First-principles data

According to r2SCAN meta-GGA, Ta2Sr2O7 in Cmc21 (+1% biaxial strain parallel to (001)) has a unit cell dimension a of 4.005 Å, a lattice constant b of 27.63 Å, a lattice constant c of 5.673 Å, a mass per unit volume of 6.868 g/cm^3, a mean nearest-neighbour distance of 2.052 Å and a minimum first-shell coordination distance d_min of Sr of 2.499 Å. In the lab, Ta2Sr2O7 (Cmc21) shows a = 3.94, b = 27.15, c = 5.692 Å (diffraction, on the paper's own axes).
According to r2SCAN meta-GGA, BaSe in P63mc has a mass per unit volume of 4.154 g/cm^3, a mean nearest-neighbour distance of 3.190 Å, a unit cell dimension a of 5.526 Å, a lattice constant c of 13.08 Å and a mean first-shell distance at the Se site of 3.214 Å. When BaSe (cubic, Fm-3m) is measured, the density is 5.02 g/cm³ (298 K).
At the r2SCAN meta-GGA level, Sn7C6Si in R3m shows a volume per atom of 18.8 Å3/atom.
At the HSE06+D3 level, ScOF in Pmmn shows a unit cell dimension a of 3.305 Å, a lattice constant b of 3.919 Å, a lattice constant c of 5.540 Å, a mass per unit volume of 3.700 g/cm^3 and a mean nearest-neighbour distance of 2.067 Å.
According to r2SCAN meta-GGA, C2H7N3S2 in P-1 has a me* of 1.65 mₑ.
At the EAM (force field) level, Al3PtTa2 in R-3m (remark: doubtful: it relaxed to a cell whose proportions differ from the given one's by over 8%; without LO-TO splitting) shows a maximum zone-center phonon frequency (no LO-TO splitting) of 432 1/cm.
At the OFR2 level, Sn2Pb2S3Te in Cm shows an absorption edge at α = 10 μm⁻¹ of 1.101 eV, a R(589 nm) of 55.90 %, a refractive index at a wavelength of 589 nm of 5.317, an extinction coefficient κ (λ = 589 nm) of 2.885, a refractive index at a wavelength of 193 nm of 1.049 and an extinction coefficient κ (λ = 193 nm) of 1.695.
According to r2SCAN meta-GGA, Al5Ga3N7Sb in P3m1 has a DOS near EF (about ±0.4 eV) of 0.070 states/eV per atom.
At the PET-OMat-S (machine-learned potential) level, InAg3AuNi in P-6m2 shows a lowest zone-centre optic mode frequency (negative when imaginary) of -34.81 1/cm.
According to DFT-LDA, NiTe2 in R-3m has a volume per atom of 23.9 Å3/atom. In experiments on NiTe2 (P-3m1), the volume is 22.94 Å³/atom (diffraction).
According to DFT-LDA, V2Sc in P6/mmm has a volume per atom of 15.3 Å3/atom.
At the DFT (PBEsol) level, WMoLa2N6 in R3 shows a hole conductivity effective mass (directional harmonic mean) of 1.502 mₑ and a median photon energy of the optical transitions of 3.235 eV.